Computed values

Ag3In (P-6m2); DFT (PBE); density of states within about 0.2 eV of the Fermi energy 0.269 states/eV per atom; Fermi-surface average of v_F 11.28 10⁵ m/s; VRH shear modulus G 19.53 GPa; polycrystalline Young's modulus (Hill) 53.71 GPa; elastic constant C11 89.82 GPa; elastic constant C12 62.03 GPa; vs observed: Ag3In (alloy, P63/mmc): Young's modulus 82.3 GPa (303 K, nanoindentation)
MnP-type chromium phosphide; r2SCAN meta-GGA; density of states within about 0.2 eV of the Fermi energy 0.725 states/eV per atom